DFT results

Q: What does hybrid DFT (HSE06) give for ε-cobalt monosilicide?
A: The calculated band gap E_g is 0.00 eV.

Task: estimate the DFT (r2SCAN) result for hexagonal CsSmO₂ [P6₃/mmc].
Answer: V/N 19.5 Å^3/atom
Measurements on it find a volume of 19.49 Å³/atom (diffraction).

Task: estimate the the study of a defect (r2SCAN+rVV10, against HSE06's band edges) result for Ag on In's site in In3AlAs4 [P-43m].
Answer: defect formation energy (DFE) with E_F at the center of the band gap, under defect-favoring growth conditions 1.67 eV

Task: estimate the DFT (r2SCAN) result for interstitial H in Ca2Nd2FeNb3O14 [P2/c] (remark: 4f moments left out).
Answer: volume change on inserting one H atom 6.8 Å³ and change in total magnetic moment of the cell on adding one H atom 0.04 μB

Task: estimate the r2SCAN+U+rVV10 result for MnSnI4 [P2/c].
Answer: maximum magnetic moment on an individual atom 4.64 μB, J_s 0.00 T and energy by which FM order is favored over the best competing order -1 meV per magnetic atom

Q: What does DFT (r2SCAN) give for monoclinic MnCoSi₂ [P2₁]?
A: The V/N is 11.1 Å^3/atom.

Q: What does DFT (r2SCAN) give for Zr2NiP [P21/m]?
A: The elongation of the equilibrium crystal shape is 1.02, the equilibrium morphology flatness is 1.01, the average surface energy of the equilibrium crystal shape is 1.75 J/m², the formation energy E_f of 5 nm NPs is -0.836 eV atom⁻¹ and the equilibrium morphology sphericity is 0.89.

Task: estimate the DFT (r2SCAN) result for a neutral v_O center in perovskite samarium scandate (O-rich chemical potentials).
Answer: energy of formation 6.95 eV